Task: estimate the LAK result for half-Heusler MnPtSn (F-43m).
Answer: spin moment per Mn atom 4.18 μ_B
When it is measured, the ordered moment is 3.52 μB (cubic half-Heusler, for Mn, 2 K, powder neutron diffraction).

Task: estimate the r²SCAN result for Ag3CuS2 (I41/amd).
Answer: V/N 18.3 Å3/atom
Experimentally, it has a volume of 18.41 Å³/atom (diffraction).

Q: What does r2SCAN+rVV10 give for rhodium monosilicide (RhSi) (P21/c)?
A: The cohesive energy E_coh is 6.15 eV per atom.

Task: estimate the r2SCAN0 result for tiemannite (mercury(II) selenide).
Answer: single-crystal elastic constant C33 66.9 GPa, single-crystal elastic constant C44 24.3 GPa and single-crystal elastic constant C66 24.3 GPa
In experiments on HgSe (F-43m), the C44 is 22 GPa (cubic).

Q: What does vdW-DF2 give for A15 trivanadium silicide (Pm-3n)?
A: The V/N is 13.6 Å3/atom.
As measured, it has a volume of 13.24 Å³/atom (diffraction).

Q: What does revPBE give for zinc-blende GaSb (F-43m)?
A: The longitudinal sound velocity is 3.91 km/s, the transverse sound velocity is 2.34 km/s and the Debye temperature T_D is 245 K.
In the lab, GaSb (F-43m) shows a longitudinal speed of sound of 4.26 km/s (298 K), a transverse speed of sound of 2.52 km/s and a Debye temperature of 265 K.

Task: estimate the B3LYP result for orthoferrite TbFeO3 (remark: 4f levels left out).
Answer: calculated VBM–CBM gap 3.53 eV

Q: What does r2SCANh give for zircon-type holmium vanadate?
A: The bulk modulus K is 151 GPa.
Measurements on it find a bulk modulus of 143 GPa (powder, high-pressure X-ray diffraction in argon).

Task: estimate the r²SCAN result for SrCd2Sb2 (P-3m1).
Answer: cell length a 4.749 angstrom and unit-cell edge length c 7.880 angstrom
In the lab, it shows a = 4.709, c = 7.822 Å (diffraction).

Task: estimate the revPBE result for rock-salt yttrium monosulphide (Fm-3m).
Answer: bulk modulus K 89 GPa
When YS (Fm-3m) is measured, the bulk modulus is 96.9 GPa (single crystal, sound velocity at 30 MHz).

Task: estimate the optB86b-vdW result for Cr3Si (Pm-3n).
Answer: aggregate shear modulus 158 GPa, E_iso 393 GPa, isotropic transverse contraction ratio 0.245, single-crystal elastic constant C11 497 GPa, single-crystal elastic constant C12 136 GPa and single-crystal elastic constant C13 136 GPa
As measured, Cr3Si (Pm-3n) has a shear modulus of 137 GPa, a Young's modulus of 342 GPa (single crystal, Voigt-Reuss mean of ultrasonic elastic constants), a Poisson's ratio of 0.286, a C11 of 415.5 GPa (single crystal, ultrasonic wave speeds) and a C12 of 98.7 GPa.

Task: estimate the HSE06 result for Ba2EuSbO6 (Fm-3m).
Answer: ion-clamped dielectric constant 3.88

Q: What does r²SCAN give for K3B6O10Br (R3m)?
A: The V/N is 13.1 Å3/atom.
Measurements on it find a volume of 13.12 Å³/atom (296 K, diffraction).

Q: What does revPBE give for aluminium antimonide (AlSb) (F-43m)?
A: The total (electronic + ionic) dielectric constant is 13.3.
Experimentally, it has a static permittivity of 11 (zincblende).

Q: What does AM05 give for cubic ferrous disulfide?
A: The spin moment per Fe atom is 0.00 μ_B.

Task: estimate the DD-RSH-CAM result for CsHoZnTe3 (Cmcm) (r2SCAN+rVV10 optimized structure) (remark: 4f levels left out).
Answer: calculated direct band gap 2.50 eV
Experimentally, CsHoZnTe3 (Cmcm) has a band gap of 2.12 eV (orthorhombic, approximate).

Q: What does r2SCAN0 give for tetragonal triuranium silicide?
A: The V/N is 23.0 Å3/atom.
In the lab, it shows a volume of 19.77 Å³/atom (diffraction).

Q: What does r2SCAN+rVV10 give for aurous iodide (AuI) (P42/ncm)?
A: The cohesive energy E_coh is 2.66 eV per atom.
Experiment gives it a cohesive energy of 117.4 kcal/mol (298 K).

Task: estimate the BLYP result for cuprous thiocyanate (CuSCN) (Pbca).
Answer: cell length a 6.926 angstrom, lattice parameter b 11.149 angstrom and unit-cell edge length c 7.494 angstrom
Experimentally, CuSCN (Pbca) has a = 6.662, b = 10.994, c = 7.224 Å (diffraction, on the paper's own axes).

Q: What does r²SCAN give for alpha-ZrPt?
A: The cell length a is 3.441 angstrom, the lattice parameter b is 10.397 angstrom and the unit-cell edge length c is 4.280 angstrom.

Task: estimate the B3LYP result for thallium monochloride (TlCl) (Pm-3m).
Answer: calculated direct band gap 3.59 eV
In experiments on it, the smallest direct gap is 3.42 eV.

Task: estimate the BLYP result for C14 Laves phase TaFe2.
Answer: spin moment per Ta atom 0.11 μ_B and spin moment per Fe atom 1.59 μ_B

Task: estimate the HSE06 result for beta-gallium monosulfide (P63/mmc).
Answer: ion-clamped dielectric constant 4.95
Measurements on it find an electronic permittivity of 5.3 (hexagonal, along c).

Q: What does vdW-DF3-opt2 give for tetragonal Heusler Rh2FeSn?
A: The net magnetization is 0.96 Bohr magnetons per atom.
When it is measured, the saturation moment per atom is 0.76 μB (tetragonally distorted Heusler, from low-field study).

Task: estimate the PBE result for orthorhombic disilver sulfate (Fddd).
Answer: enthalpy of formation -0.83 eV per atom
When it is measured, the formation enthalpy is -716 kJ/mol (298.15 K, evaluated thermochemical table).

Task: estimate the AM05 result for monoclinic digallium trisulfide (remark: without LO-TO splitting).
Answer: highest phonon wavenumber at q = 0 (without LO–TO splitting) 395 cm-1
Measurements on it find a highest zone-centre phonon of 411 cm⁻¹ (powder, infrared spectroscopy).

Task: estimate the revPBE result for orthorhombic GeS2 (Fdd2) (remark: it relaxed far from the starting structure).
Answer: enthalpy of formation -0.32 eV per atom
As measured, GeS2 (P21/c) has a formation enthalpy of -0.431 eV per atom (at 298 K, by fluorine bomb calorimetry).

Task: estimate the r²SCAN result for antifluorite dimagnesium silicide.
Answer: total (electronic + ionic) dielectric constant 19.3
When it is measured, the static permittivity is 20.

Task: estimate the HSE06 with spin-orbit coupling result for tetrapotassium hexaniobate (K4Nb6O17) (Pna21) (geometry: r2SCAN).
Answer: calculated VBM–CBM gap 4.32 eV
When it is measured, the band gap is 3.3 eV.

Q: What does PBE give for HfPtSn (F-43m)?
A: The enthalpy of formation is -0.96 eV per atom.

Q: What does HSE06+D3 give for caesium silver bismuth bromide double perovskite?
A: The V/N is 35.1 Å3/atom.

Task: estimate the revTPSS result for Pb2NbO2(SeO3)2Cl (P21).
Answer: V/N 16.9 Å3/atom
Experimentally, Pb2NbO2(SeO3)2Cl (P21) has a volume of 16.40 Å³/atom (293 K, diffraction).